First-principles data

rhombohedral Na1 Te2 Y1 (space group No. 166) by r2SCAN+rVV10 -> V/N 31.1 Å³ per atom
orthorhombic La3 N1 Te1 (space group No. 62) by r2SCAN+rVV10 -> V/N 26.8 Å³ per atom
monoclinic Ce1 Ge2 S8 Sc8 (space group No. 10) by r2SCAN -> V/N 20.4 Å³ per atom
orthorhombic Au1 Ge6 Pt5 Ti5 Y1 (space group No. 25) by PBEsol -> V/N 18.1 Å³ per atom
monoclinic Al1 B1 Ca1 O4 (space group No. 4) by r2SCAN -> V/N 11.4 Å³ per atom [lab value: Al1 B1 Ca1 O4 (Ccc2): volume 12.89 Å³/atom (diffraction)]
tetragonal Ag1 Ga1 Mg2 Te4 (space group No. 121) by r2SCAN+rVV10 -> V/N 31.8 Å³ per atom
LiAlCr2V2O8 (space group C2221) by r2SCAN+U -> V/N 10.0 Å³ per atom
triclinic B1 Bi3 Ge5 O18 Te1 (space group No. 1) by r2SCANh -> V/N 14.7 Å³ per atom
KTaW8Se6S12 (space group P63/mmc) by r2SCAN+rVV10 -> V/N 23.0 Å³ per atom
hexagonal Hf1 Re2 (space group No. 194) by r2SCAN -> V/N 17.1 Å³ per atom
monoclinic silver niobate (space group No. 12) by r2SCAN -> V/N 14.2 Å³ per atom [lab value: AgNbO3 (Pbcm): volume 12.15 Å³/atom (292 K, diffraction)]
trigonal C11 K1 O8 Ta3 Ti13 (space group No. 156) by r2SCAN -> V/N 12.6 Å³ per atom